Calculated properties

Task: estimate the DFT (LDA) result for rock-salt ScN in #225 (remark: without LO-TO splitting).
Answer: highest-frequency Γ mode without LO–TO splitting 313 cm^-1
Experiment gives ScN (Fm-3m) a highest zone-centre phonon of 340.7 cm⁻¹ (film, spectroscopic ellipsometry).

Q: What does DFT-PBEsol give for monoclinic NiPtCo₂ in #12?
A: The total magnetic moment per atom is 1.09 Bohr magnetons per atom.

Q: What does PET-OMAD-S (machine-learned potential) give for altaite (PbTe)?
A: The volume is 33.4 A^3/atom.
In the lab, PbTe (Fm-3m) shows a volume of 33.60 Å³/atom (diffraction).

Task: estimate the PBE+U result for rhombohedral VPb₃O₄F₃ in #146.
Answer: computed band gap on the k-point mesh, which may exceed the true gap (0 if below 0.1 eV) 3.65 eV

Q: What does TPSS give for trigonal RuTaN₂ in #156 (on the lattice of TaNbN2)?
A: The average DOS within approximately ±0.2 eV of the Fermi level is 0.630 states/eV per atom and the average electron speed at the Fermi level is 3.178 10⁵ m/s.

Q: What does DFT-r2SCAN give for Na4CrNi3O8 in R-3m?
A: The total magnetic moment per atom is 0.38 Bohr magnetons per atom.

Task: estimate the PET-OMat-S (machine-learned potential) result for tetragonal Ta₂NaKS₆ in #123.
Answer: volume 22.8 A^3/atom

Task: estimate the optB88-vdW result for InAlAs2 in Amm2.
Answer: average DOS within approximately ±0.2 eV of the Fermi level 0.513 states/eV per atom and average electron speed at the Fermi level 6.461 10⁵ m/s

Task: estimate the DFT-PBE result for orthorhombic TiHf₂CN₂ in #44.
Answer: average DOS within approximately ±0.2 eV of the Fermi level 0.323 states/eV per atom, direction-averaged Drude plasma frequency 6.085 eV and ρ × λ (directional average) 9.693 10⁻¹⁶ Ω m²

Task: estimate the DFT-PBEsol result for TaPt3 in Pmmn (-2% biaxial strain in the (001) plane).
Answer: average DOS within approximately ±0.2 eV of the Fermi level 0.557 states/eV per atom, strain-induced change in total energy 20.05 meV atom⁻¹ and mean in-plane stress σ_∥ (positive = tensile) -10.63 GPa

Task: estimate the PET-MAD-S 1.6 (machine-learned potential) result for Hf2ZrNb2N5 in I4mm (remark: without LO-TO splitting).
Answer: highest-frequency Γ mode without LO–TO splitting 569 cm^-1

Q: What does PET-OMAD-S (machine-learned potential) give for TiNbAlC in P-6m2?
A: The volume is 13.9 A^3/atom.